Computed values

## CsCl-type IrGa (No. 221)
PBE results
formation energy from the elements: -0.4 eV/atom
observed: formation enthalpy -86.6 kJ/mol (298 K, direct synthesis calorimetry)

## sodium titanium disulfide (No. 166)
MACE-MPA-0 (machine-learned potential) results
average volume per atom: 18 Å³ per atom
observed: volume 17.87 Å³/atom (diffraction)

## SnSi7 (Pm), +0.5% biaxial strain in the (001) plane
PBEsol results
average volume per atom: 22 Å³ per atom

## TiIrO4 (Cmmm), -2% uniaxial strain along [001]
MACE-MPA-0 (machine-learned potential) results
strain energy E_s: 3.006 meV atom⁻¹
uniaxial stress (+ tensile, − compressive): -4.122 GPa